Compound  Symmetry  System  experimental value  Functional  Remark  Result
tetragonal PtMg  P4/mmm  wavelength: 633, thickness: 10  -  r2SCAN meta-GGA  -  plasma energy (minimum over polarisation directions) 6.80 eV; 633 nm reflectivity 64 %; localised surface plasmon Q factor (−ε1/ε2) for 633 nm light 0.55; L* 83; CIELAB a* 1; b* color value (+ yellow, − blue) 1
hexagonal AlTeI  P6₃mc  -  -  HSE06 hybrid DFT  -  theoretical smallest direct band-gap energy Eg,dir 2.75 eV
trigonal Be₂ScC₂  P3̄m1  -  -  phonons alone in r2SCAN, at 300 K  -  electron MFP at room temperature from r²SCAN 9.7 nm
KTlC4  P-3m1  -  -  r2SCAN meta-GGA  -  V/N 19.1 Å³ per atom
AlWB MAB phase  -  -  -  isotropic Eliashberg theory in PBEsol  -  superconducting critical temperature Tc from the isotropic Eliashberg equations 0.0 K
HfZr  P-6m2  -  -  phonons alone in PBEsol, at 300 K  -  electron mean free path at room temperature 5.0 nm
tetragonal BiHgK  P4/nmm  -  -  r2SCAN+rVV10  -  formation energy from the elements -0.32 eV atom⁻¹
hexagonal Au₂Ba₂SiAs  P6̄m2  -  -  r2SCAN, from the Fermi surface  -  average plasma frequency 3.16 eV
orthorhombic TiHfO₄  Pca2₁  temperature: 300  -  r2SCAN meta-GGA  -  r2SCAN Boltzmann-transport lattice thermal conductivity κl along the best-conducting direction at room temperature 2.97 W/m-K; r2SCAN-BTE orientationally averaged lattice thermal conductivity at room temperature in the isotopically pure limit 2.62 W/m-K; four-phonon contribution to the total scattering rate of heat-carrying phonons at room temperature (BTE, r2SCAN) 8 %; phonon mean free path at 50% cumulative lattice thermal conductivity at room temperature (BTE, r2SCAN) 7.3 nm
monoclinic RhInAg₂F₈  Cm  -  -  r2SCAN+rVV10  -  magnetization M 0.00 μB per atom
D023 Ag₃Mg  -  -  -  r2SCAN meta-GGA  -  photon-energy span of the optically clear window above the lowest-lying plasmon mode 0.00 eV; hyperbolic window width ΔE 0.00 eV; L* 94; plasma energy (minimum over polarisation directions) 6.29 eV
orthorhombic RbSbClF₅  Cmcm  -  -  HSE06 hybrid DFT  -  theoretical smallest direct band-gap energy Eg,dir 5.62 eV
CuCrF4  Cmmm  -  -  r2SCAN+U  -  largest atomic magnetic moment 2.55 μ_B; magnetisation μ0M 0.48 T; E(lowest non-FM order) − E(FM) 6 meV per magnetic atom
orthorhombic Pb₂Ba₃Br₁₀  Pnma  -  -  r2SCAN+rVV10  -  D_calc 5.58 g cm⁻³; E_compound − E_competing phases 8 meV/atom; E_coh per atom 3.79 eV atom⁻¹
Cd(HCO2)2  Imm2  -  -  HSE06, on the structure from r2SCAN  -  HSE06 electronic dielectric constant 2.45
tetragonal ZnLiSiPN₄  I4̄  -  -  r2SCAN+rVV10  -  V/N 9.6 Å³ per atom
hexagonal Cd₂Y  P6/mmm  -  -  r2SCAN meta-GGA  the magnetic order is undecided  magnetization M 0.07 μB per atom
trigonal Ga₂MgS₄  P3̄m1  -  -  r2SCAN+rVV10  -  D_calc 3.36 g cm⁻³; E_coh per atom 3.96 eV atom⁻¹
tetragonal Tc₂TiZr₂  I4/mmm  -  -  r2SCAN with the coupling to phonons  -  linear specific heat coefficient at the r2SCAN level 38.77 mJ/(mol K²)
orthorhombic BeTi₂Si  Amm2  -  -  r2SCAN meta-GGA  -  D_calc 3.95 g cm⁻³; E_compound − E_competing phases 74 meV/atom; E_coh per atom 4.99 eV atom⁻¹; N(EF) 0.68 per eV per atom
tetragonal In₂HgSe₄  P4̄m2  -  In2HgSe4 (defect chalcopyrite, I-4): density = 6.3 g/cm³; In2HgSe4 (I-4): band gap = 1.58 eV (experimental column of Table 2)  HSE06+D3  -  theoretical smallest direct band-gap energy Eg,dir 0.88 eV; D_calc 6.14 g cm⁻³
triclinic Sn₂CdF₆  P1  -  -  r2SCAN meta-GGA  -  V/N 15.7 Å³ per atom
hexagonal Pt₂SrNa  P6̄m2  -  -  r2SCAN+rVV10  -  V/N 25.4 Å³ per atom
ilmenite KSbO₃  -  -  -  HSE06 hybrid DFT  -  theoretical smallest direct band-gap energy Eg,dir 4.84 eV